* Li8GeO6 [P63cm, hexagonal]: DFT-LDA compression modulus 88 GPa
* Ga5InAs6 [R3, rhombohedral]: GFN1-xTB (tight binding) compression modulus 59 GPa
* Ag3Co [Pmmm, orthorhombic]: MACE-MPA-0 (machine-learned potential) compression modulus 99 GPa
* rutile tin dioxide [P42/mnm, tetragonal], starting from orthorhombic Pnnm: MACE-MPA-0 (machine-learned potential) compression modulus 174 GPa [measured: bulk modulus 205 GPa]
* rock-salt thorium mononitride [Fm-3m, cubic]: GGA-PBEsol compression modulus 193 GPa [measured: bulk modulus 175 GPa (298 K)]
* AlIn2NSb2 [I-4m2, tetragonal]: PET-MAD-S 1.6 (machine-learned potential) compression modulus 65 GPa
* Cd4P2Se [P-6m2, hexagonal]: PET-OMAD-S (machine-learned potential) compression modulus 46 GPa
* Ni6Pt2GeSi3 [Pm, monoclinic]: SevenNet-l3i5 (machine-learned potential) (remark: doubtful: it relaxed to a cell whose proportions differ from the given one's by over 8%) compression modulus 174 GPa
* TiWO4 [Cmmm, orthorhombic]: MACE-MPA-0 (machine-learned potential) (remark: doubtful: it relaxed to a cell whose proportions differ from the given one's by over 8%) compression modulus 190 GPa
* Al2Ga5NAs6 [Cm, monoclinic]: GFN1-xTB (tight binding) (remark: doubtful) compression modulus 63 GPa
* zinc-blende tantalum carbide: GGA-PBE compression modulus 225 GPa [measured: TaC (Fm-3m): bulk modulus 344 GPa (room-temperature experiment of Brown et al. 1966)]
* tin carbide [P63mc, hexagonal]: GGA-PBE compression modulus 123 GPa
* Al2NP [P-4m2, tetragonal]: GGA-PBEsol compression modulus 125 GPa
* In3Ga2AlN6 [P3m1]: GFN1-xTB (tight binding) compression modulus 86 GPa
* ThFe2 [Fd-3m], on the lattice of ThOs2: GGA-PBEsol compression modulus 63 GPa
* HfV5N6 [P-6m2]: GGA-PBEsol compression modulus 331 GPa